Simulation summary

vdW-DF2 gives HfZr2Ni4Ge4 (space group Immm) (remark: doubtful: it includes the strain energy of another functional's geometry) a formation energy from the elements of -0.4 eV atom⁻¹. HSE06 gives 4H-SnS2 a computed direct band gap of 2.397 eV. When SnS2 (P-3m1) is measured, the smallest direct gap is 2.88 eV (optical measurement). r2SCAN gives TaTiAl10 (space group R-3, #148) (-1.5% biaxial strain in the (11-20) plane) a mean atomic volume of 16 A^3/atom. rVV10 predicts that C5H4N2O3S2 (space group P-1, #2) has a me* of 2.35 m_e.